Simulation summary

In3GaO6 [R-3], R-3 order with 12% unlike pairs by HSE06@PBE -> calculated band-gap energy 2.61 eV
PbGe2C [R3m, No. 160], lattice parameters set to SnGe2C values by DFT-r2SCAN -> calculated band-gap energy 0.00 eV
Sr2SnZrO6 [Pmm2, No. 25], at 8 gigapascals by DFT-PBEsol -> calculated Eg^dir 3.408 eV
CuAu-ordered In0.5Ga0.5P [P-4m2, No. 115] by PBEsol+D3 -> calculated Eg^dir 0.985 eV; vs lab value: In0.5Ga0.5P (alloy, F-43m): band gap = 1.98 eV
CdMg5Te6 [C2, No. 5], +2% strain along the [010] axis, no transverse cell relaxation by DFT-r2SCAN -> directionally averaged hole effective mass (harmonic mean) 0.572 m_0
CdZn5STe5 [P3m1] by r2SCAN+D3(BJ) -> directionally averaged hole effective mass (harmonic mean) 0.346 m_0
Zr3Si3N8 [R3, No. 146] by DFT-PBEsol -> average electron effective mass 1.05 m_0
NiO2 [Fd-3m, No. 227] by LDA (VWN) (remark: doubtful: it includes the strain energy of another functional's geometry) -> relative energy E_rel (reference: R-3m structure) -3.55 meV per atom
MgMn6Sn6 [P6/mmm, No. 191], spin-unpolarized by DFT-PBE -> lattice parameter along the a axis 5.310 Å, lattice parameter c 8.870 Å, density 8.174 g cm⁻³, mean NN distance 2.705 Å; vs lab value: MgMn6Sn6 (P6/mmm): a = 5.524, c = 9.037 Å (single crystal, XRD)
TiCo [Pm-3m], at 12 GPa by RPBE -> volume per atom 12.8 Å3/atom
Mn2FeCo [Immm, No. 71] by DFT-PBEsol (remark: doubtful) -> net spin moment 1.61 μB/atom
Na5LiS6 [Amm2], +1.6% biaxial strain in the (010) plane by HSE06@PBE -> calculated band-gap energy 1.67 eV
A-type Y2O3 [P-3m1, No. 164] by DFT-PBEsol -> relative energy E_rel (reference: Ia-3 structure) 48.03 meV per atom
Pb3Si2C [I-4m2, No. 119] by SevenNet-l3i5 (machine-learned potential) -> elastic stiffness constant C44 19.89 GPa, Poisson's ratio (Hill) 0.373, polycrystalline longitudinal elastic wave velocity vl 3.482 km/s, polycrystalline shear wave velocity 1.566 km/s, Debye temperature from elastic wave velocities 174.7 K
CuIn [R-3m, No. 166], lattice parameters set to AuIn values by DFT-PBEsol -> mean NN distance 2.824 Å, average Cu-site bond length (6 nearest neighbors) 2.824 Å
Sc3CoC4 [Immm, No. 71] by DFT-PBEsol -> electronic density of states near the Fermi level (within about 0.2 eV) 0.378 states/eV per atom
Zr4Mo2BN [P-3m1, No. 164] by RPBE -> electronic density of states near the Fermi level (within about 0.2 eV) 0.881 states/eV per atom
In2BP3 [P3m1, No. 156] by MACE-MPA-0 (machine-learned potential) -> compression modulus 72 GPa
tetragonal HfO2, +1.5% (001) biaxial strain by HSE06@PBE -> calculated Eg^dir 6.394 eV; vs lab value: unstrained HfO2 (phase not stated): smallest direct gap = 5.9 eV
PbCdSeTe [R3m, No. 160], ε_[0001] = -0.8%, uniaxial by DFT-PBEsol -> lowest optical-branch frequency at the BZ center (negative for an imaginary mode) 61.58 cm-1
Cr2VC2 [Cmcm, No. 63] by DFT-PBE -> lattice parameter along the a axis 2.843 Å, cell length b 9.170 Å, lattice parameter c 7.094 Å; vs lab value: a = 2.854, b = 9.284, c = 6.999 Å (diffraction, on the paper's own axes)
wurtzite BeO [P6_3mc, No. 186], +2.4% (10-10) biaxial strain by PBE+D3 -> volume per atom 7.2 Å3/atom; vs lab value: unstrained BeO (P63mc): volume = 6.90 Å³/atom (diffraction)
LiBGeO4 [I-4] by DFT-PBEsol -> heat of formation -2.16 eV per atom
AgDyS2 [R-3m, No. 166] by DFT-PBE -> electronic density of states near the Fermi level (within about 0.2 eV) 1.202 states/eV per atom, ⟨vF⟩ 0.675 10⁵ m/s, spin polarization near EF -96.02 %, maximum site-projected spin moment 4.691 μ_B